DFT results

PtCu3 in Pm-3m, Er substituting for Pt, 1 in 8 / DFT (PBEsol) / a-axis length: 3.697 angstrom / ⟨d<sub>NN</sub>⟩ (dopant site, 12-fold coordination): 2.690 angstrom / relative change in volume per atom: 2.516 %
Ba1 Ca1 Cu1 O3 in P-1 / DFT (r2SCAN) / a-axis length: 3.923 angstrom / lattice parameter b: 6.768 angstrom / unit-cell edge length c: 7.146 angstrom
Mg1 Pd7 Te2 in I4/mmm / DFT (r2SCAN) / a-axis length: 4.001 angstrom / unit-cell edge length c: 22.33 angstrom
Cr3 Mn3 Te8 in R-3m, selenium-on-tellurium substitution (next to 3 Cr and 1 Mn), 1 in every 16 substituted / DFT (r2SCAN) / a-axis length: 8.134 angstrom / unit-cell edge length c: 19.96 angstrom / ⟨d<sub>NN</sub>⟩ (dopant site, 4-fold coordination): 2.613 angstrom / relative change in volume per atom: -1.503 %
BaMg2Si2 in I4/mmm / DFT (r2SCAN) / a-axis length: 4.654 angstrom / unit-cell edge length c: 11.01 angstrom; vs measured: a = 4.65, c = 11.09 Å (diffraction)
Fe3 Ga1 Si2 in P6/mmm / DFT (PBEsol) / a-axis length: 4.893 angstrom / unit-cell edge length c: 3.777 angstrom / crystallographic density D<sub>x</sub>: 6.223 g/cm^3 / ⟨d<sub>NN</sub>⟩: 2.373 angstrom / average bond length from Ga to its 6 closest atoms: 2.446 angstrom
TlSbP2S6 in P21, Br substituting for S (site 4 of 6), 1 in 24 / DFT (r2SCAN) / a-axis length: 6.791 angstrom / lattice parameter b: 7.779 angstrom / unit-cell edge length c: 9.776 angstrom / ⟨d<sub>NN</sub>⟩ at the dopant site: 2.308 angstrom / relative change in volume per atom: 1.175 %
H1 I1 Te1 Zr1, antimony-on-tellurium substitution in a sheet, 1 in every 9 substituted / DFT (r2SCAN) / a-axis length: 3.779 angstrom / thickness between the outermost atoms: 4.216 angstrom / ⟨d<sub>NN</sub>⟩ (dopant site, 6-fold coordination): 3.014 angstrom / change in the in-plane area per atom: -0.499 %
Ta5Nb2Ni6, (10-11) film, about 8 Å thick (on the ordered crystal's own axes) / DFT (PBEsol) / a-axis length: 4.866 angstrom / lattice parameter b: 18.02 angstrom / ⟨d<sub>NN</sub>⟩: 2.504 angstrom / thickness between the outermost atoms: 7.540 angstrom
As1 Cd1 P1 Si1 in I2<sub>1</sub>2<sub>1</sub>2<sub>1</sub>, boron-on-silicon substitution, 1 in every 10 substituted / DFT (r2SCAN) / a-axis length: 5.737 angstrom / lattice parameter b: 5.815 angstrom / unit-cell edge length c: 10.60 angstrom / ⟨d<sub>NN</sub>⟩ (dopant site, 4-fold coordination): 2.073 angstrom / relative change in volume per atom: -2.017 %
HP2-SiS2 in P21/c / DFT (PBEsol) / a-axis length: 7.341 angstrom / lattice parameter b: 7.537 angstrom / unit-cell edge length c: 14.66 angstrom / cell angle beta (conventional cell): 102.3 degrees
As1 Ga1 In1 N1 in Cm, carbon-on-nitrogen substitution (next to 1 Ga and 3 In), 1 in every 8 substituted / DFT (r2SCAN) / a-axis length: 13.88 angstrom / lattice parameter b: 3.679 angstrom / unit-cell edge length c: 6.625 angstrom / ⟨d<sub>NN</sub>⟩ (dopant site, 4-fold coordination): 2.142 angstrom / relative change in volume per atom: 0.171 %